DFT results

MgSiB4 [P6/mmm]
functional: GGA-PBEsol
calculated electronic band gap: 0.00 eV

Na4UO5 [I4/m]
functional: HSE
calculated electronic band gap: 4.20 eV

monoclinic BaSiTe3 [C2/m]
functional: DD-RSH-CAM
calculated electronic band gap: 1.88 eV

Ta3W3Mo2 [Immm]
functional: r²SCAN+D3(BJ)-ATM+SOC
calculated electronic band gap: 0.00 eV

Ti3WAl2 [P4/mmm]
functional: HSE
calculated electronic band gap: 0.00 eV

monoclinic FeSn [C2/m], spins ferromagnetic
functional: BEEF-vdW
calculated electronic band gap: 0.00 eV
experiment: FeSn (P6/mmm): band gap 0 eV (metallic, no gap)

Ba2RhZnSe6 [Fm-3m]
functional: HSE
calculated electronic band gap: 0.00 eV

trigonal ZnSnS [P3m1]
functional: MS2
calculated electronic band gap: 0.00 eV

hexagonal V2CSb [P63/mmc], on the lattice of Ti2CSb
functional: HSE
calculated electronic band gap: 0.00 eV

tetragonal Pb4SnS3Se2 [I4/mmm], -2% uniaxial strain along [110]
functional: GGA-PBEsol
calculated electronic band gap: 0.00 eV

ZrSnSSe3 [Cm]
functional: r²SCAN+D3(BJ)
calculated electronic band gap: 0.00 eV

ilmenite-type ZnSnO3 [R-3]
functional: PBEsol+D3
calculated electronic band gap: 1.54 eV
experiment: band gap 3.7 eV (powder, optical absorption)

CoAu2In [Pmmm]
functional: HSE03
calculated electronic band gap: 0.00 eV

tetragonal ErPSe4 [I41/amd]
functional: HSE
remark: doubtful
calculated electronic band gap: 0.30 eV

orthorhombic Co6Li2CdSi3 [Cmmm], on the lattice of Co6Zn2CdSi3
functional: HISS
calculated electronic band gap: 0.00 eV

MnBeSeTe [P3m1]
functional: HSE
calculated electronic band gap: 1.08 eV